Li₂CdSnTe₃Se (space group Cm, No. 8) | HSE06 | volume per atom: 31 A^3/atom
Hf₃VC₄ (space group Pm3̄m, No. 221) | PBEsol | volume per atom: 11 A^3/atom
CaCd2ZnSe4 (space group R3m), at 4 GPa | HSE06 | volume per atom: 27 A^3/atom
Ni₂Ga₂Sn (space group P3̄m1, No. 164), ε_biax = -1.5% in the (0001) plane | HSE03 | volume per atom: 15 A^3/atom
AgGeNO (space group Pmc2₁, No. 26) | r²SCAN+D3(BJ)-ATM | volume per atom: 15 A^3/atom
TiPdGe (space group P-62m) | r2SCAN | volume per atom: 16 A^3/atom [experimental value: volume 15.52 Å³/atom (293 K, diffraction)]
VNi₂Ag (space group P4/mmm, No. 123) | r2SCAN | volume per atom: 13 A^3/atom
Cu₄In (space group I4/m, No. 87) | PET-OMAD-S (machine-learned potential) | volume per atom: 13 A^3/atom
Ag3AsSe4 (space group P-43m) | OFR2 | volume per atom: 25 A^3/atom
MgCa₂Pt₂ (space group Immm, No. 71) | PET-OMat-S (machine-learned potential) | volume per atom: 22 A^3/atom
Ga2S2Te (space group I41md) | mBEEF | volume per atom: 27 A^3/atom
TiMoNbC₃ (space group C2, No. 5) | r²SCAN+SOC | volume per atom: 11 A^3/atom
Ba2N2F (space group C2/c), +2% biaxial strain in the (001) plane | r2SCAN | volume per atom: 20 A^3/atom
BaSn₂S₃ (space group P3̄m1, No. 164) | PET-MAD-S 1.6 (machine-learned potential) | volume per atom: 27 A^3/atom [experimental value: BaSn2S3 (P21/m): volume 26.70 Å³/atom (diffraction)]
NbMo₂Se₂Te₄ (space group P6̄m2, No. 187) | rVV10 | volume per atom: 26 A^3/atom
SrMgO₂ (space group I4₁/amd, No. 141) | rigid-ion Morse (force field) | volume per atom: 14 A^3/atom